DFT results

With HSE06 hybrid DFT, we obtain for Mg7Zn in P-6m2 (-0.5% uniaxial strain along [1-100]) (remark: doubtful) a density of states within about 0.2 eV of the Fermi level of 0.319 states/eV per atom.

Calculations on PuGe3 in Pm-3m with HISS (remark: not the ground state) yield a density of states within about 0.2 eV of the Fermi level of 0.571 states/eV per atom, a spin polarisation near the Fermi level of 23.49 % and a largest spin moment on one atom of 4.637 μB.

With r2SCAN meta-GGA, we obtain for La3YIn4 in P4/mmm (+4.5% uniaxial strain along [100], other dimensions held) a density of states within about 0.2 eV of the Fermi level of 0.530 states/eV per atom, an energy relative to the unstrained cell of 11.37 meV/atom and a uniaxial stress, positive in tension of 2.537 GPa.

Calculations on orthorhombic TiTaW3 in No. 42 with r²SCAN+rVV10 yield a density of states within about 0.2 eV of the Fermi level of 0.852 states/eV per atom.

With LAK, we obtain for monoclinic Rh2CuAl in No. 10 a density of states within about 0.2 eV of the Fermi level of 0.574 states/eV per atom.

Calculations on Ir2NiSn in P4/mmm with DFT (PBEsol) yield a density of states within about 0.2 eV of the Fermi level of 0.853 states/eV per atom and a mean Fermi velocity of 3.192 10⁵ m/s.

With r²SCAN+rVV10, we obtain for monoclinic Co2Ni2PtAl5 in No. 10 a density of states within about 0.2 eV of the Fermi level of 0.523 states/eV per atom.

With BEEF-vdW, we obtain for 3R-tantalum disulfide ((0001) biaxial strain, ε = +0.5%) a density of states within about 0.2 eV of the Fermi level of 0.822 states/eV per atom, a mean Fermi velocity of 2.421 10⁵ m/s, an energy relative to the unstrained cell of 0.730 meV/atom and a mean in-plane stress, positive in tension of 1.170 GPa.

With BEEF-vdW, we obtain for cubic Pt7Ag in No. 225 (remark: doubtful) a density of states within about 0.2 eV of the Fermi level of 1.428 states/eV per atom.

With rMS-RPBEl, we obtain for hexagonal germanium selenide in No. 194 (at a pressure of 1 GPa) a density of states within about 0.2 eV of the Fermi level of 0.149 states/eV per atom.

Calculations on 1T-SiTe2 in P-3m1 with r²SCAN+rVV10 yield a density of states within about 0.2 eV of the Fermi level of 0.401 states/eV per atom and a mean Fermi velocity of 5.232 10⁵ m/s.

With DFT-LDA, we obtain for Ta3Cu5 in Cmmm (on the lattice of Ta3Co5) a density of states within about 0.2 eV of the Fermi level of 0.748 states/eV per atom.

Calculations on cubic MgV3N in No. 221 (at the lattice parameters of MgTi3N) with TPSS yield a density of states within about 0.2 eV of the Fermi level of 1.065 states/eV per atom, a spin polarisation near the Fermi level of 1.33 % and a largest spin moment on one atom of 0.702 μB.

With HSE06 hybrid DFT, we obtain for tetragonal PtPd2Ga in No. 123 a density of states within about 0.2 eV of the Fermi level of 0.524 states/eV per atom and a mean Fermi velocity of 5.472 10⁵ m/s.

With WC, we obtain for tetragonal SnSi4CGe4 in No. 119 a density of states within about 0.2 eV of the Fermi level of 0.170 states/eV per atom.

With DFT (PBEsol), we obtain for tetragonal La2TiZnAs2O2 in No. 115 (+1.5% [100] uniaxial strain, lateral dimensions fixed) a density of states within about 0.2 eV of the Fermi level of 0.540 states/eV per atom, an energy relative to the unstrained cell of 2.139 meV/atom and a uniaxial stress, positive in tension of 2.358 GPa.

Calculations on hexagonal TiAgGa in No. 194 with DFT (PBEsol) yield a density of states within about 0.2 eV of the Fermi level of 0.886 states/eV per atom, a shear modulus (Hill average) of 57.27 GPa, a Young's modulus (Hill average) of 149.3 GPa, an elastic constant C11 of 232.1 GPa, an elastic constant C12 of 105.9 GPa and an elastic constant C13 of 75.80 GPa.

Calculations on Ca2VO4 in I4/mmm with optB86b-vdW yield a density of states within about 0.2 eV of the Fermi level of 0.319 states/eV per atom, a spin polarisation near the Fermi level of 81.32 % and a largest spin moment on one atom of 0.687 μB.

Calculations on trigonal SrCu2GeSb2 in No. 164 (at the lattice parameters of SrCu2SnSb2) with DFT (PBEsol) yield a density of states within about 0.2 eV of the Fermi level of 0.165 states/eV per atom, a shear modulus (Hill average) of 16.05 GPa, a Young's modulus (Hill average) of 42.67 GPa, an elastic constant C11 of 89.33 GPa, an elastic constant C12 of 50.76 GPa and an elastic constant C13 of 33.11 GPa.

Calculations on hexagonal cobalt monoboride in No. 187 with HSE06 hybrid DFT yield a density of states within about 0.2 eV of the Fermi level of 0.170 states/eV per atom and a mean Fermi velocity of 3.373 10⁵ m/s.

Calculations on tetragonal Fe6TlSn in No. 123 (AFM, alternating (100) planes) with BEEF-vdW yield a density of states within about 0.2 eV of the Fermi level of 1.218 states/eV per atom, a spin polarisation near the Fermi level of 0.00 % and a largest spin moment on one atom of 2.591 μB.

Measurements on CoPd3 (alloy, Fm-3m) find an ordered moment of 2 μB (for Co, neutron diffuse scattering). With DFT-LDA, we obtain for CoPd3 in Cmmm a density of states within about 0.2 eV of the Fermi level of 1.373 states/eV per atom, a mean Fermi velocity of 2.639 10⁵ m/s, a spin polarisation near the Fermi level of -61.85 %, a largest spin moment on one atom of 2.015 μB and an orbital moment of the most magnetic element of 0.131 μB.

Calculations on Zr4GaSi in I422 (at 6 GPa) with DFT-LDA yield a density of states within about 0.2 eV of the Fermi level of 0.742 states/eV per atom.

Calculations on tetragonal CaTiIrAl in No. 129 (biaxially strained by -1.5% in the (110) plane, cell otherwise fixed) with HSE06 hybrid DFT (remark: doubtful: the average over energy may be far from the value at the Fermi level itself, and can even change the other way) yield a density of states within about 0.2 eV of the Fermi level of 0.078 states/eV per atom.